With LDA, we obtain for HfSiSe (P4/nmm) (remark: doubtful: it includes the strain energy of another functional's geometry) a formation enthalpy of -1.09 eV atom⁻¹.
With MACE-MPA-0 (machine-learned potential), we obtain for MnFeNi2 (No. 119) an average volume per atom of 11.6 A^3/atom.
Calculations on fcc platinum with GGA-PBE (remark: doubtful) yield a mean density of states in a window of roughly ±0.4 eV centred on EF of 1.575 states/eV per atom.
With LDA, we obtain for neutral Ru on the Co site (Ru_Co) in RuIrCo (No. 156) (27-atom simulation cell) a mean density of states in a window of roughly ±0.4 eV centred on EF of 1.251 states/eV per atom, a spin polarization near the Fermi level of -1.31 % and a largest single-site spin moment (m_max) of 0.710 μB.
Calculations on TiMoC2 (No. 166) with r²SCAN yield an average volume per atom of 10.2 A^3/atom.
With revPBE+D3(BJ), we obtain for a (11-20)-oriented wurtzite indium(III) nitride surface (3.6 Å thin film) an electron affinity (EA) of 4.24 eV. Experiment gives InN (P63mc) an electron affinity of 5.8 eV (approximate).
Calculations on a neutral missing In atom (V_In) (site 3 of 4) in In2GaAs3 (No. 8) (36-atom simulation cell) with GGA-PBE yield a mean outward relaxation of the nearest neighbours around the defect of -0.307 Å and a maximum change in position of a host atom of 0.454 Å.
Calculations on Li3NbS4 (P-43m) with GGA-PBE yield an average volume per atom of 28.3 A^3/atom.
With PW91, we obtain for MgZnSnGeN4 (No. 1) (remark: doubtful: it includes the strain energy of another functional's geometry) a mixing energy relative to Zn2SnGeN4 and Mg2SnGeN4 in the Pc structure of -0.926 meV/atom.
Calculations on a neutral native S interstitial (S_i) in Na2H6SeSO10 (No. 1) (40-atom simulation cell, with respect to the elemental phases) with MS2 (remark: doubtful: it includes the strain energy of another functional's geometry) yield a defect formation enthalpy ΔHf of 0.48 eV.
Calculations on the (110) surface of Na3Bi (Fm-3m) (8.1 Å film) with HSE yield a calculated E_gap of 0.00 eV. Experimentally, Na3Bi (monolayer (single triple layer), (001) oriented, P63/mmc) has a band gap of 0.44 eV (monolayer, film, 5 K, scanning tunnelling spectroscopy).
Calculations on a (0001)-oriented LuAl3 surface (No. 194) (4.6 Å thin film) with r²SCAN (remark: doubtful) yield a mean density of states in a window of roughly ±0.2 eV centred on EF of 0.427 states/eV per atom.